* monoclinic Rh3Cu6InSn2 (space group C2/m, no. 12): r²SCAN calculated E_gap 0.00 eV
* xenotime yttrium(III) phosphate: HSE calculated E_gap 7.85 eV; vs measured: band gap = 8.1 eV
* orthorhombic W3TaRh2 (space group Fmm2, no. 42): GGA-PBEsol calculated E_gap 0.00 eV
* orthorhombic Rb2ZrClI2Br3 (space group Fmm2, no. 42): B3PW91 calculated E_gap 3.73 eV
* cubic InN (indium mononitride) (space group F-43m, no. 216): PBE0 calculated E_gap 1.09 eV; vs measured: band gap = 0.61 eV (zincblende, direct)
* cubic Sc3ZrO (space group Pm-3m, no. 221): HSE calculated E_gap 0.00 eV
* LaNiO2 (space group P4/mmm), -1.6% biaxial strain in the (001) plane: HSE calculated E_gap 0.00 eV
* orthorhombic PtPd2 (space group Cmcm, no. 63): GGA-PBEsol calculated E_gap 0.00 eV
* MnP-type platinum monogermanide (space group Pnma, no. 62), +3% biaxial strain in the (001) plane, other dimensions held: r²SCAN calculated E_gap 0.00 eV; vs measured: unstrained PtGe (Pnma): band gap = 0 eV (a metal, no gap)
* PbZn3Se2Te2 (space group Amm2), on the lattice of PbCd3Se2Te2: HSE calculated E_gap 1.50 eV
* rhombohedral InAl4N2P3 (space group R3m, no. 160), +3% biaxial strain in the (10-10) plane: r²SCAN calculated E_gap 0.00 eV
* ZrGe2O6 (space group P-31m), +2.25% shear strain between [11-20] and [0001]: HSE calculated E_gap 5.27 eV